HSE06@PBE predicts that cubic potassium chlorostannate has a calculated electronic band gap of 3.78 eV.
PBEsol gives W3Ta5 (space group P2/m, #10) a calculated electronic band gap of 0.00 eV.
PBE0@PBE predicts that LaTaO4 (space group Cmc21) has a calculated electronic band gap of 5.98 eV.
PBE gives ScB2AlN4 (space group P-42m) a calculated electronic band gap of 2.16 eV.
GW (G₀W₀@PBEsol) predicts that Y2InGaO6 (space group P-6m2, #187) (pressure: 3 GPa) has a calculated electronic band gap of 3.68 eV.
HSE06@PBE gives CuAu-ordered GaAlAs2 ([001] axis strained uniaxially by -1%) a calculated electronic band gap of 1.82 eV.
PBE0 predicts that SrCu2S2 (space group I4/mmm, #139) (constrained to the BaCu2S2 lattice) has a calculated electronic band gap of 2.55 eV.
AM05 gives AgAuCuIn (space group P3m1, #156) a calculated electronic band gap of 0.00 eV.
GW (G₀W₀@PBEsol) gives strontium magnesium tetrafluoride (SrMgF4) (space group R-3m, #166) a calculated electronic band gap of 9.43 eV.
GW (G₀W₀@PBE) predicts that Mo2SeTe3 (space group P3m1, #156) (pressure: 4 GPa) (remark: doubtful) has a calculated electronic band gap of 0.80 eV.
GW (G₀W₀@LDA) predicts that 2H-tungsten(IV) selenide (under biaxial strain of -3% in the (0001) plane, other dimensions fixed) (remark: doubtful) has a calculated electronic band gap of 1.21 eV. Experimentally, WSe2 (P63/mmc) has a band gap of 1.2 eV (n-type).
LDA gives Ti2S3Se (space group P3m1) (on the lattice of Zr2S3Se) (remark: doubtful: the gap is so narrow that the bands may be crossed or inverted) a calculated electronic band gap of 0.04 eV.
LDA predicts that WMoO6 (space group Pm, #6) has a calculated electronic band gap of 1.32 eV.
GW (G₀W₀@PBE) gives WMoTe4 (space group P-6m2, #187) (pressure: 6 GPa) a calculated electronic band gap of 0.67 eV.
PBEsol gives In3Sb (space group Pmm2, #25) a calculated electronic band gap of 0.00 eV.
PBE gives Lu6AuIn (space group Pm-3, #200) a calculated electronic band gap of 0.00 eV.
PBE0@PBE gives theta-aluminium oxide ([010] axis strained uniaxially by +1.5%) a calculated electronic band gap of 6.92 eV. In experiments on unstrained Al2O3 (θ, C2/m), the band gap is 7.4 eV.
PBEsol gives Zn5S3SeTe (space group Imm2, #44) a calculated electronic band gap of 1.08 eV.
HSE06 gives MgHfTa2O8 (space group P2, #3) (constrained to the MgTiTa2O8 lattice) a calculated electronic band gap of 5.58 eV.
PBEsol predicts that Si3Ge2Sn (space group P3m1, #156) (under biaxial strain of +1% in the (0001) plane, other dimensions fixed) (remark: doubtful: the gap is so narrow that the bands may be crossed or inverted) has a calculated electronic band gap of 0.06 eV.
HSE06@PBE gives MgCd5S6 (space group P3m1, #156) (constrained to the MgCd5Se6 lattice) a calculated electronic band gap of 1.96 eV.
PBEsol gives Fe3Co10Pt (space group P3m1, #156) (-1% (0001) biaxial strain) a calculated electronic band gap of 0.00 eV.
PBE predicts that CoAg2Al (space group P3m1, #156) (pressure: 10 GPa) has a calculated electronic band gap of 0.00 eV.
PBEsol predicts that MgCdAlGa3S8 (space group R3m, #160) has a calculated electronic band gap of 1.45 eV.
GFN1-xTB (tight binding) gives B2NP (space group P-6m2) (remark: doubtful: it relaxed to a cell whose proportions differ from the given one's by over 8%) a calculated electronic band gap of 0.00 eV.
PBEsol predicts that Ge3C (space group P-4m2, #115) (-1.2% (110) biaxial strain) has a calculated electronic band gap of 0.00 eV.
WC predicts that Pb3CdSe4 (space group C2/m) (-1.5% biaxial strain in the (100) plane) has a calculated electronic band gap of 0.55 eV.
PBEsol gives C38-type manganese aluminum germanide ([001] axis strained uniaxially by -1%) a calculated electronic band gap of 0.00 eV. In the lab, unstrained MnAlGe (P4/nmm) shows a band gap of 0 eV (metallic, no gap).
PBEsol+D3 predicts that BiSb3SeTe5 (space group Cm) (-3% biaxial strain in the (001) plane, other dimensions held) (remark: doubtful: the gap is so narrow that the bands may be crossed or inverted) has a calculated electronic band gap of 0.09 eV.
HSE06 gives KTlTe (space group Pnma, #62) a calculated electronic band gap of 1.34 eV.
vdW-DF2 predicts that Ba3ZrTi2O9 (space group P4mm, #99) (pressure: 10 GPa) has a calculated electronic band gap of 1.92 eV.
LDA gives Ta2MoCo9 (space group R3m, #160) (-1.6% (0001) biaxial strain) a calculated electronic band gap of 0.00 eV.